Computed values

Formula	Symmetry	System	Method	Remark	Result	experimental value
orthorhombic C6H10N2O4	Ibam	at 8 GPa	rVV10	-	volume 6.7 Å³ per atom	C6H10N2O4 (Ibam) at ambient pressure: volume = 8.17 Å³/atom (293 K, diffraction)
orthorhombic Mg1 Na4 Se8 Si2 Zn1	Amm2	-	SCAN+rVV10	-	calculated band gap 1.53 eV	-
rhombohedral Cu4 Nb1	R-3m	-	r2SCAN+rVV10	doubtful: it includes the strain energy of another functional's geometry	formation energy 0.16 eV per atom	-
HgVS2	Pmc21	spins alternating (100) planes	HSE06+D3(BJ)	-	density of states within about 0.4 eV of the Fermi level 0.171 states/eV per atom; largest spin moment on one atom 1.355 μB	-
trigonal AgGaS2 (silver thiogallate)	P3m1	cell parameters taken from AgAlS2	PBEsol	-	bulk modulus 96 GPa	AgGaS2 (I-42d): bulk modulus = 60 GPa (give or take 8, by high-pressure x-ray diffraction)
trigonal Al3 Ni2 Ru4 Ti3	P-3m1	-	r2SCAN	-	spin polarisation near the Fermi level 18.78 %; largest spin moment on one atom 0.412 μB	-
tetragonal O5 Sr4 Zn1	I4/m	-	B1WC	-	calculated smallest direct gap 4.088 eV	-
Zr3Rh2PdAl3	P-62m	-	PBEsol	-	volume 17.0 Å³ per atom	-
monoclinic Ge1 Ni1 Si1 Zr2	C2/m	under biaxial strain of -2.4% in the (001) plane	r2SCAN	-	volume 15.9 Å³ per atom	-
triclinic C14H4Te12	P-1	at 3 GPa	r2SCAN+D3(BJ)	-	lattice constant a 6.515 Å; lattice constant b 6.659 Å; lattice constant c 13.63 Å; density 5.197 g/cm³; mean distance to the nearest neighbour 1.572 Å; shortest distance from H to its first shell of neighbours 1.086 Å	-
orthorhombic MnSeO4 (manganese selenate)	Cmcm	under biaxial strain of -2.25% in the (001) plane	revTPSS	-	magnetic moment 0.83 μB per atom	-
tetragonal B1 Fe5 Si2	I4/mcm	-	PBEsol	-	elastic constant C13 107.4 GPa; elastic constant C33 377.9 GPa; elastic constant C44 91.82 GPa; largest spin moment on one atom 1.848 μB; Poisson's ratio (Hill average) 0.261; longitudinal speed of sound in a polycrystal 7.221 km/s	-